First-principles data

Measurements on GeI2 (P-3m1) find a band gap of 2.59 eV (optical measurement). We ran hybrid DFT (HSE06) on rhombohedral GeI2 (R-3m, no. 166) and found that its calculated band-gap energy is 2.6 eV.